Simulation summary

r²SCAN+U gives trigonal Ni₃Fe₂TeO₉ (P3c1, trigonal) a maximum magnetic moment on an individual atom of 3.98 μ_B, a magnetic polarization J of 0.15 T and a lowest energy among non-FM spin configurations, referenced to FM of -89 meV per magnetic atom.
r2SCAN meta-GGA gives Sm4EuNi3C (Cmcm) (remark: 4f moments left out; the magnetic order is undecided) a maximum magnetic moment on an individual atom of 6.77 μ_B, a magnetic polarization J of 0.46 T, an absolute spin polarisation at the Fermi level of 18 % and a lowest energy among non-FM spin configurations, referenced to FM of 0.0 meV per magnetic atom.
DFT (PBEsol) predicts that trigonal Co₃Ni₃C (P3̄m1, trigonal) (remark: the magnetic order is undecided) has a maximum magnetic moment on an individual atom of 1.68 μ_B, a magnetic polarization J of 0.00 T, an absolute spin polarisation at the Fermi level of 0.00 % and a lowest energy among non-FM spin configurations, referenced to FM of -1 meV per magnetic atom.
r2SCAN meta-GGA gives tetragonal Ti₄CoIr (I4₁/amd, tetragonal) (remark: the magnetic order is undecided) a maximum magnetic moment on an individual atom of 1.41 μ_B, a magnetic polarization J of 0.00 T, an absolute spin polarisation at the Fermi level of 0.00 % and a lowest energy among non-FM spin configurations, referenced to FM of -2 meV per magnetic atom.
r²SCAN+rVV10 predicts that monoclinic Cu₂MnHfS₄ (Pc, monoclinic) has a maximum magnetic moment on an individual atom of 4.00 μ_B, a magnetic polarization J of 0.00 T and a lowest energy among non-FM spin configurations, referenced to FM of -80 meV per magnetic atom.
r²SCAN+U+rVV10 predicts that monoclinic Co₃ZrO₅ (P2₁/c, monoclinic) has a maximum magnetic moment on an individual atom of 2.58 μ_B, a magnetic polarization J of 0.00 T and a lowest energy among non-FM spin configurations, referenced to FM of -54 meV per magnetic atom.
r2SCAN meta-GGA gives BaNi2Fe2N4 (P21/m) (remark: the magnetic order is undecided) a maximum magnetic moment on an individual atom of 2.79 μ_B, a magnetic polarization J of 0.06 T, an absolute spin polarisation at the Fermi level of 2 % and a lowest energy among non-FM spin configurations, referenced to FM of -231 meV per magnetic atom.
r²SCAN+U gives orthorhombic RbFeO₂ (Ima2, orthorhombic) a maximum magnetic moment on an individual atom of 3.67 μ_B, a magnetic polarization J of 0.00 T and a lowest energy among non-FM spin configurations, referenced to FM of -338.2 meV per magnetic atom. In experiments on RbFeO2 (Pbca), the ordered moment is 3.925 μB (for Fe, neutron powder diffraction).
r2SCAN meta-GGA predicts that ABW-type CsFeSiO₄ has a maximum magnetic moment on an individual atom of 3.70 μ_B, a magnetic polarization J of 0.00 T and a lowest energy among non-FM spin configurations, referenced to FM of -21 meV per magnetic atom.
r²SCAN+rVV10 gives Cu2Ni4Se5 (P63/mmc) a maximum magnetic moment on an individual atom of 1.23 μ_B and a magnetic polarization J of 0.00 T.
r²SCAN+rVV10 predicts that monoclinic BiFeInTe₄ (Pc, monoclinic) has a maximum magnetic moment on an individual atom of 3.13 μ_B, a magnetic polarization J of 0.00 T and a lowest energy among non-FM spin configurations, referenced to FM of -265 meV per magnetic atom.
DFT (PBEsol) predicts that LaYCo2Ru2 (Imm2) has a maximum magnetic moment on an individual atom of 0.83 μ_B, a magnetic polarization J of 0.00 T, an absolute spin polarisation at the Fermi level of 0.00 % and a lowest energy among non-FM spin configurations, referenced to FM of -16 meV per magnetic atom.